First-principles data

Within PET-OMat-S (machine-learned potential), intermetallic Ag3Cu3Sn2 in #6 (remark: without LO-TO splitting) is found to have a highest Γ-point phonon frequency of 172 cm⁻¹.
ordered KCl0.5Br0.5 in #166 (+0.75% biaxial strain parallel to (0001)) was studied in DFT-PBEsol (remark: without LO-TO splitting), where its highest Γ-point phonon frequency equals 148 cm⁻¹.
the lanthanum magnesium tin oxide La2MgSnO6 in #123 was studied in MACE-MPA-0 (machine-learned potential) (remark: without LO-TO splitting), where its highest Γ-point phonon frequency equals 775 cm⁻¹. Measurements on La2MgSnO6 (P21/c) find a highest zone-centre phonon of 668.6 cm⁻¹ (powder, Raman).
Sb2Te3 in #166 (P = 6 GPa) was studied in PBE+D3(BJ) (remark: without LO-TO splitting), where its highest Γ-point phonon frequency equals 182 cm⁻¹. Measurements on Sb2Te3 (R-3m) at ambient pressure find a highest zone-centre phonon of 166.4 cm⁻¹ (Raman).
Within WC, rock-salt LuBi in Fm-3m (+1.6% uniaxial strain along [111], other dimensions held) (remark: without LO-TO splitting) is found to have a highest Γ-point phonon frequency of 119 cm⁻¹.
B1 NSc was studied in PET-OMAD-S (machine-learned potential) (remark: without LO-TO splitting), where its highest Γ-point phonon frequency equals 340 cm⁻¹. In the lab, NSc (Fm-3m) shows a highest zone-centre phonon of 340.7 cm⁻¹ (film, spectroscopic ellipsometry).
ordered Sn0.25Si0.75 in #115 was studied in GFN1-xTB (tight binding) (remark: without LO-TO splitting), where its highest Γ-point phonon frequency equals 454 cm⁻¹.
Within PET-OMat-S (machine-learned potential), Li4VH4 in I4/m (remark: not the ground state; doubtful: it relaxed to a cell whose proportions differ from the given one's by over 8%; without LO-TO splitting) is found to have a highest Γ-point phonon frequency of 1248 cm⁻¹.
C2MoSi in #156 was studied in PET-MAD-S 1.6 (machine-learned potential) (remark: without LO-TO splitting), where its highest Γ-point phonon frequency equals 807 cm⁻¹.
SbSe3 in #123 was studied in DFT-PBEsol (remark: without LO-TO splitting), where its highest Γ-point phonon frequency equals 119 cm⁻¹.
ordered Ge0.2Si0.8C in #82 was studied in GFN1-xTB (tight binding) (remark: without LO-TO splitting), where its highest Γ-point phonon frequency equals 738 cm⁻¹.
PtSiCSn in R3m was studied in optB88-vdW (remark: without LO-TO splitting), where its highest Γ-point phonon frequency equals 754 cm⁻¹.
the silver copper oxide AgCu3O2 in #166 was studied in DFT-PBE (remark: without LO-TO splitting), where its highest Γ-point phonon frequency equals 601 cm⁻¹.
In5AlP6 in Pm was studied in SevenNet-0 (machine-learned potential) (remark: without LO-TO splitting), where its highest Γ-point phonon frequency equals 367 cm⁻¹.
the aluminum nitride AlN was studied in DFT (LDA) (remark: without LO-TO splitting), where its highest Γ-point phonon frequency equals 732 cm⁻¹. Measurements on AlN (F-43m) find a highest zone-centre phonon of 646 cm⁻¹ (film, infrared spectroscopic ellipsometry).
BInN2 in #156 was studied in PET-OMAD-S (machine-learned potential) (remark: without LO-TO splitting), where its highest Γ-point phonon frequency equals 1128 cm⁻¹.